Simulation summary

SCAN+rVV10 gives gallium vanadate (Cmcm) a volume of 11.3 Å³ per atom.

As measured, IrO2 (P42/mnm) has a volume of 10.68 Å³/atom (diffraction). mBEEF gives rutile-type iridium oxide a volume of 10.5 Å³ per atom.

mBEEF gives MgZnS2 (P3m1) (at 8 GPa) a volume of 19.3 Å³ per atom.

r2SCAN gives γ-titanium aluminide (P4/mmm) (-2% strain applied along the [001] axis) a volume of 15.9 Å³ per atom.